NaMgAlS3 in C2/c was studied in MACE-MPA-0 (machine-learned potential), where its formation energy equals -1.1 eV per atom.
tetragonal SrCaSn₂O₆ in P4/mmm, no. 123 was studied in vdW-DF-cx (remark: doubtful), where its direction-averaged hole mass mh (harmonic mean) equals 1.042 m0.
orthorhombic PtSi (uniaxial [100] strain of +1.5%) was studied in DFT-PBEsol, where its mean atomic volume equals 15 Å³/atom. As measured, unstrained PtSi (Pnma) has a volume of 14.79 Å³/atom (diffraction).
hexagonal ZnS ((0001) in-plane biaxial strain of -1.6%) was studied in DFT-PBEsol, where its ΔE vs. the undeformed cell equals 5.261 meV atom⁻¹ and its average in-plane stress (tensile positive) equals -2.636 GPa.
trigonal HgZnSe₂ in P3m1, no. 156 (uniaxial [0001] strain of -1%) was studied in DFT-PBEsol (remark: without LO-TO splitting), where its highest Γ-point phonon frequency equals 211 cm^-1.
Within DFT-PBEsol, orthorhombic TiCoPtAl in Pmmm, no. 47 ((001) in-plane biaxial strain of -1.6%) is found to have a magnetic moment per atom of 0.2 μB per atom.
β-Si₃N₄ ((0001) in-plane biaxial strain of -0.8%) was studied in GFN1-xTB (tight binding), where its mean atomic volume equals 11 Å³/atom. Experiment gives unstrained Si3N4 (P63/m) a volume of 10.39 Å³/atom (200 K, diffraction).
Within PET-MAD-S 1.6 (machine-learned potential), rhombohedral InGa₂Al₂P₅ in R3m, no. 160 ((11-20) biaxial strain, ε∥ = +3%, ε⊥ = 0) is found to have a ΔE vs. the undeformed cell of 21.29 meV atom⁻¹ and an average in-plane stress (tensile positive) of 4.970 GPa.